Computed values

orthorhombic CuAgPt (space group Imm2), under an applied pressure of 3 GPa by DFT (PBEsol) => volume 14.2 Å³ per atom
rhombohedral VLi8O6 (space group R-3), (0001) plane strained biaxially by +1.5% by DFT (PBEsol) => volume 8.2 Å³ per atom
tetragonal PbCaTe2 (space group P4/mmm), (001) plane strained biaxially by +2.4% by DFT (PBE) => strain normal to the (001) plane -0.544 %
orthorhombic Hf2BiKO6 (space group Pmm2), +3% [100] uniaxial strain, lateral dimensions fixed by DFT (PBE) (remark: doubtful) => hole mass (harmonic mean over directions) 1.711 m_e
SnO2, sheet by HSE03 => electron affinity 5.57 eV
orthorhombic ordered Zr0.5Ti0.5Cu (space group Amm2), (100) in-plane biaxial strain of +1.6%, no out-of-plane cell relaxation by optB86b-vdW => calculated band gap 0.00 eV
FeB-type HfSi (space group Pnma), +3% shear deformation between [010] and [100] by DFT-LDA => density of states within about 0.2 eV of the Fermi level 0.223 states/eV per atom, energy relative to the unstrained cell 7.587 meV/atom, shear stress 4.950 GPa
monoclinic ordered In0.5Ga0.5Sb (space group Cm) by PET-MAD-S 1.6+D3(BJ) (machine-learned potential) => volume 31.4 Å³ per atom
trigonal CoNiRu (space group P3m1) by DFT (PBEsol) (remark: doubtful) => net magnetic moment 0.00 μB per atom
cubic Co2Zr (space group Fd-3m), (001) plane strained biaxially by +1% by DFT (PBEsol) => volume 13.3 Å³ per atom [measured: unstrained Co2Zr (Fd-3m): volume = 13.89 Å³/atom (diffraction)]
ordered W0.5Mo0.5S2, atomically thin sheet, uniaxial strain ε_yy = -1%, y in-plane and ⊥ shortest lattice vector by r2SCAN meta-GGA => transverse strain in the plane 0.246 %
calcite-type MnCO3, (10-10) plane strained biaxially by +2% by MACE-MPA-0 (machine-learned potential) => volume 11.2 Å³ per atom [measured: unstrained MnCO3 (R-3c): volume = 10.29 Å³/atom (295 K, diffraction)]
rhombohedral SnPbSTe (space group R3m), under an applied pressure of 1 GPa by DFT (PBE) => lattice constant a 4.360 Å, lattice constant c 21.33 Å, density 6.888 g/cm³, mean distance to the nearest neighbour 3.014 Å, shortest distance from Sn to its first shell of neighbours 2.966 Å, longest distance from Sn to its first shell of neighbours 3.137 Å
monoclinic PdPtSi2 (space group Cc) by PET-MAD-S 1.6 (machine-learned potential) => bulk modulus 162 GPa
hexagonal Co6NbTi (space group P-6m2), +0.75% shear deformation between [0001] and [1-100] by MACE-MPA-0 (machine-learned potential) => energy relative to the unstrained cell 0.124 meV/atom, shear stress 0.442 GPa
MgLa4Mn (space group F-43m) by DFT (PBE) => net magnetic moment 0.22 μB per atom